First-principles data

Calculations on Cd$_5$ZnS$_6$ (cadmium zinc sulfide) (space group Cm, monoclinic) with r2SCAN meta-GGA yield a mean distance from the Zn site to its 4 nearest neighbours of 2.357 Å. Calculations on HfSnS4 (space group P2/m) with r2SCAN+rVV10 yield a lowest optical phonon at the zone centre (negative if imaginary) of 47.91 cm⁻¹. With PBE+D3(BJ), we obtain for Cs$_2$SeBr$_6$ (space group Fm$\bar{3}$m, cubic) a theoretical smallest direct gap of 2.026 eV. With DFT (PBE), we obtain for CsRbZrCl$_6$ (cesium rubidium zirconium chloride) (space group F$\bar{4}$3m, cubic) (uniaxial [110] strain of -0.8%) a volume of 33.0 Å³ per atom. With PET-OMat-S (machine-learned potential), we obtain for trigonal Cd3SSeTe (space group P3m1) (-1.5% biaxial strain in the (0001) plane) an energy relative to the unstrained cell of 3.191 meV/atom and a mean in-plane stress, positive in tension of -1.143 GPa. With HSE06@PBE, we obtain for Al$_3$As$_2$Sb (space group P3m1, trigonal) (uniaxial [0001] strain of -1.5%) a theoretical smallest direct gap of 1.453 eV. With GFN1-xTB (tight binding), we obtain for W$_2$Mo$_2$Se$_7$Te (space group Pm, monoclinic) (remark: doubtful: it relaxed to a cell whose proportions differ from the given one's by over 8%) a mean electron effective mass of 0.69 electron masses. With PBE+D3(BJ), we obtain for Li$_2$GeS$_3$ (space group Cc, monoclinic) (sheared by +2.25% between the [001] and [010] axes) (remark: doubtful: it includes the strain energy of another functional's geometry) an energy relative to the unstrained cell of 0.732 meV/atom. With SevenNet-l3i5 (machine-learned potential), we obtain for TiTa$_2$NbC$_4$ (titanium tantalum niobium carbide) (space group Cm, monoclinic) a bulk modulus of 298 GPa. Calculations on GaAl3Sb4 (space group P-4m2) with PET-MAD-S 1.6 (machine-learned potential) yield an elastic constant C44 of 34.94 GPa. With PET-OMAD-S (machine-learned potential), we obtain for In (space group Cmme) (at 1 GPa) a volume of 25.0 Å³ per atom. When In (I4/mmm) at ambient pressure is measured, the volume is 25.49 Å³/atom (diffraction). Calculations on Ge3S2Se (space group P-3m1) with DFT (PBE) yield a volume of 21.2 Å³ per atom. Calculations on intermetallic ZrWMo (space group Imma, orthorhombic) (+1% (001) biaxial strain, out-of-plane dimension fixed) with EAM (force field) yield an energy relative to the unstrained cell of 5.561 meV/atom and a mean in-plane stress, positive in tension of 4.764 GPa. Calculations on GeZrO$_4$ (space group Pmmn, orthorhombic) with MACE-MPA-0 (machine-learned potential) (remark: doubtful: it relaxed to a cell whose proportions differ from the given one's by over 8%; without LO-TO splitting) yield a highest zone-center phonon frequency of 693 cm⁻¹. As measured, GeZrO4 (I41/a) has a highest zone-centre phonon of 802 cm⁻¹ (powder, Raman spectroscopy). Calculations on AlNbO4 (space group Pnc2) (-2.25% biaxial strain in the (100) plane) with DFT (PBE) yield an energy relative to the unstrained cell of 12.88 meV/atom and a mean in-plane stress, positive in tension of -9.150 GPa. Calculations on CaCuO$_2$ (calcium copper oxide) (space group P4/mmm, tetragonal) with DFT (PBE) yield a bulk modulus of 120 GPa. Experiment gives it a bulk modulus of 96 GPa. Calculations on ilmenite LiNbO$_3$ with DFT (PBEsol) (remark: without LO-TO splitting) yield a highest zone-center phonon frequency of 774 cm⁻¹. As measured, it has a highest zone-centre phonon of 738 cm⁻¹ (powder, Raman scattering). Calculations on NaLaZr$_2$O$_6$ (sodium lanthanum zirconium oxide) (space group I$\bar{4}$2m, tetragonal) with DFT (PBE) yield a volume of 13.8 Å³ per atom. With DFT-LDA, we obtain for B2 ScAg (space group Pm-3m) a volume of 18.7 Å³ per atom. Experiment gives it a volume of 19.86 Å³/atom (diffraction). With DFT (PBEsol), we obtain for intermetallic PdCuSn$_2$ (space group P3m1, trigonal) (remark: doubtful) a lattice constant c of 15.91 Å. With DFT (PBE), we obtain for HfTiO$_4$ (hafnium titanium oxide) (space group Pmn2$_1$, orthorhombic) (sheared by +1.12% between the [001] and [010] axes) a mean distance to the nearest neighbour of 1.898 Å, a shortest distance from O to its first shell of neighbours of 1.800 Å and a longest distance from O to its first shell of neighbours of 2.092 Å. Calculations on SnSiGe2 (space group Cm) with r2SCAN meta-GGA yield a theoretical smallest direct gap of 0.343 eV. With SevenNet-l3i5 (machine-learned potential), we obtain for AgNbO$_2$S (space group Ima2, orthorhombic) a shear modulus (Hill average) of 16.74 GPa, a Young's modulus (Hill average) of 45.82 GPa, a Poisson's ratio (Hill average) of 0.368, a longitudinal speed of sound in a polycrystal of 3.916 km/s, a transverse speed of sound in a polycrystal of 1.787 km/s and an elastic Debye temperature of 234.3 K. Calculations on intermetallic ReMn$_2$Sn (space group Fm$\bar{3}$m, cubic) with PET-OMat-S (machine-learned potential) yield a formation energy of 0.28 eV per atom. Calculations on CaCo2O4 (space group Fd-3m) with PBEsol+U yield a mean electron effective mass of 1.19 electron masses. With DFT (PBEsol), we obtain for ScSbSe$_2$Te (space group R3m, rhombohedral) (remark: doubtful: the gap is so narrow that the bands may be inverted) a mean electron effective mass of 0.72 electron masses. Calculations on a sheet of ZrSnS2Se2 (-1.5% biaxial strain in its plane) with HSE06 hybrid DFT (remark: doubtful) yield an ionization potential of 6.33 eV. With DFT (PBEsol), we obtain for ScAlN$_2$ (scandium aluminum nitride) (space group Pmn2$_1$, orthorhombic) (Pm configuration, 50% heteroatomic pairs) (remark: doubtful: it includes the strain energy of another functional's geometry) an energy relative to the P3m1 order of -54.22 meV/atom. Calculations on rock-salt TiC with DFT (PBEsol) (remark: without LO-TO splitting) yield a highest zone-center phonon frequency of 542 cm⁻¹. With DFT-LDA, we obtain for NbMoN$_2$ (niobium molybdenum nitride) (space group P$\bar{3}$m1, trigonal) a density of states within about 0.2 eV of the Fermi level of 0.354 states/eV per atom. With DFT (PBE), we obtain for MgCdZn$_2$Se$_4$ (magnesium cadmium zinc selenide) (space group Pm, monoclinic) a mean distance from the Se site to its 4 nearest neighbours of 2.563 Å. Calculations on rock-salt TiN (space group Fm$\bar{3}$m, cubic) with PBE+SOC yield a density of states within about 0.2 eV of the Fermi level of 0.406 states/eV per atom and a mean Fermi velocity of 7.256 10⁵ m/s.